Calculations on PbSi4C5 in No. 82 with PET-OMAD-S (machine-learned potential) yield a bulk modulus of 188 GPa. With r2SCAN+D4, we obtain for InGaO3 II (remark: doubtful: the differences between the cells may be largely numerical noise or rounding) a static dielectric constant of 11.6. With r²SCAN, we obtain for NaCP in No. 9 (remark: doubtful) a hole mass (harmonic mean over directions) of 3.078 m_e. Calculations on Bi4O7 in No. 2 (under biaxial strain of +3% in the (100) plane) with r²SCAN yield an energy relative to the unstrained cell of 13.22 meV/atom and a mean in-plane stress, positive in tension of 4.200 GPa. Calculations on In2AlGaTe6 in No. 1 with EV93 yield a mean electron effective mass of 0.37 m_e. Calculations on Y4Te3 in No. 166 with LDA yield a volume of 28.6 Å³/atom. Calculations on ZrS2Br2 in No. 12 with HSE06+D3 yield a theoretical band gap of 2.40 eV. Calculations on ZnCdAt4 in No. 17 (superlattice with a 2 + 2 repeat) with PBEsol yield a volume of 41.1 Å³/atom. With HSE06, we obtain for BaCuZn2Ga in No. 44 a density of states within about 0.2 eV of the Fermi level of 0.370 states/eV per atom. With r²SCAN, we obtain for Ag4SiGeSe2S4 in No. 8 a formation energy of -0.35 eV/atom. Calculations on AlGaSnI6 in No. 146 (uniaxial strain ∥ [1-100]: +1%) with PET-OMat-S+D3(BJ) (machine-learned potential) (remark: without LO-TO splitting) yield a highest zone-center phonon frequency of 365 cm-1. With HSE06, we obtain for Zr2NiGe in P21/m a theoretical band gap of 0.00 eV. Calculations on In2PbBr6 in R3 with r²SCAN (remark: without LO-TO splitting) yield a highest zone-center phonon frequency of 181 cm-1. With HSE06, we obtain for In2SnTe3S2 in P1 (remark: doubtful: it includes the strain energy of another functional's geometry) an energy of mixing from In2SnS5 and In2SnTe5 in the P1 structure of 21.57 meV/atom. Calculations on MgHfAuZn in F-43m with PET-OMat-S (machine-learned potential) (remark: without LO-TO splitting) yield a highest zone-center phonon frequency of 239 cm-1. Calculations on Au3SeF2 in No. 71 with SevenNet-0 (machine-learned potential) (remark: without LO-TO splitting) yield a highest zone-center phonon frequency of 179 cm-1. With rVV10, we obtain for C3IN in P21/m (remark: without LO-TO splitting) a highest zone-center phonon frequency of 2248 cm-1. Calculations on Cu2InSbO6 in No. 146 with PBEsol+DMFT yield a largest lasting moment of a d shell in the paramagnet of 0.934 μB and a largest instantaneous moment of a d shell of 0.971 μB. Calculations on Sr2CuIn3 in No. 8 with HSE06 yield a formation energy of -0.41 eV/atom. Calculations on La2Sc4In3Ga3 in I4/mmm with r²SCAN yield a formation energy of -0.58 eV/atom. With AM05, we obtain for zinc-blende MgSe in F-43m (at 1.5 GPa) a theoretical smallest direct gap of 2.768 eV. In the lab, MgSe (zinc blende, F-43m) at ambient pressure shows a band gap of 4.05 eV (300 K). Calculations on In2Al3P3Sb2 in No. 160 with r²SCAN (remark: doubtful: the gap is so narrow that the bands may be inverted) yield a hole mass (harmonic mean over directions) of 0.205 m_e. Calculations on Cu3Ag in No. 139 (in the unit cell of Pd3Ag) with r²SCAN yield a resistivity from phonons at 300 K (in the basal plane) of 6.193 μΩ cm, a resistivity from phonons at 300 K (along c) of 6.334 μΩ cm, an electron-phonon coupling constant λ of 0.416 and an electrons' mean free path at 300 K of 13.45 nm. With LDA, we obtain for InGa2AlP4 in No. 111 (under biaxial strain of +1% in the (001) plane) a theoretical band gap of 1.12 eV. Calculations on WSi3C4 in Amm2 (-4.5% biaxial strain in the (001) plane) with r²SCAN yield a lowest optical phonon at the zone centre (negative if imaginary) of 136.2 cm⁻¹. Calculations on orthorhombic lanthanum scandium oxide (under biaxial strain of -0.8% in the (001) plane) with PBEsol yield a lowest optical phonon at the zone centre (negative if imaginary) of 90.28 cm⁻¹, a mean electronic relative permittivity of 5.090 and a long-wavelength refractive index (mean over directions) of 2.256. In experiments on LaScO3 (Pnma), the refractive index is 2.15 (film, ellipsometry at 400 nm). With PBEsol, we obtain for Ta3Mo5 in No. 5 a phonon-limited resistivity at 300 K of 5.7 μΩ cm. Calculations on IrPt2Pd in No. 123 with HSE06 yield a lowest optical phonon at the zone centre (negative if imaginary) of 84.94 cm⁻¹. With AM05, we obtain for Hf3Si2 in P4/mbm (-2% biaxial strain in the (110) plane) a density of states within about 0.2 eV of the Fermi level of 0.659 states/eV per atom, an energy relative to the unstrained cell of 13.32 meV/atom and a mean in-plane stress, positive in tension of -6.257 GPa. Calculations on TlInCd2F4Cl2 in No. 107 (2 GPa) with r²SCAN yield a static dielectric constant of 23.7. With r²SCAN, we obtain for Cd5HgTe6 in No. 156 a hole mass (harmonic mean over directions) of 0.187 m_e. With PBEsol, we obtain for RaSrBiAsO6 in No. 146 a mean electron effective mass of 0.34 m_e.